{"formula": "Ba2Zr2Ti3O12", "sg": "R-3", "case": "+4.5% uniaxial strain along [11-20]", "xc": "SevenNet-l3i5+D3(BJ) (machine-learned potential)", "V/N [Å3/atom]": 13.0}
{"formula": "Cd2Re2O7", "sg": "Fd-3m", "xc": "SevenNet-l3i5 (machine-learned potential)", "V/N [Å3/atom]": 12.7, "expt.": "volume 12.13 Å³/atom (diffraction)"}
{"formula": "Sn2WFe", "sg": "P21", "xc": "PET-OMat-S (machine-learned potential)", "V/N [Å3/atom]": 18.2}
{"formula": "Zn2HgCdSe4", "sg": "P3m1", "case": "+3% biaxial strain in the (0001) plane", "xc": "Stillinger-Weber (force field)", "V/N [Å3/atom]": 26.1}
{"formula": "PtCu4", "sg": "R-3m", "case": "+0.5% biaxial strain in the (0001) plane", "xc": "SevenNet-l3i5 (machine-learned potential)", "V/N [Å3/atom]": 13.0}
{"formula": "AlGa2P3", "sg": "I-4m2", "xc": "GFN1-xTB (tight binding)", "V/N [Å3/atom]": 22.1}
{"formula": "NiPdSi2", "sg": "Pmn21", "case": "-1% uniaxial strain along [001]", "xc": "MACE-MPA-0 (machine-learned potential)", "V/N [Å3/atom]": 13.5}
{"formula": "ZnSiO3", "sg": "Ibam", "xc": "PET-OMat-S (machine-learned potential)", "V/N [Å3/atom]": 14.4, "expt.": "ZnSiO3 (C2/c): volume 11.05 Å³/atom (diffraction)"}
{"formula": "SnInAg2", "sg": "Cmmm", "case": "+2% biaxial strain in the (010) plane", "xc": "PW91", "V/N [Å3/atom]": 22.3}
{"formula": "CuBa", "sg": "P63/mmc", "xc": "DFT-PBE", "V/N [Å3/atom]": 36.5}
{"formula": "GaIn3O6", "sg": "R3", "case": "-0.8% biaxial strain in the (10-10) plane", "xc": "CHGNet 0.3.0 (machine-learned potential)", "V/N [Å3/atom]": 12.3}
{"formula": "TaAlO4", "sg": "P-4m2", "case": "at 6 GPa", "xc": "MACE-MPA-0 (machine-learned potential)", "V/N [Å3/atom]": 9.9, "expt.": "TaAlO4 (C2/m) at ambient pressure: volume 11.73 Å³/atom (diffraction)"}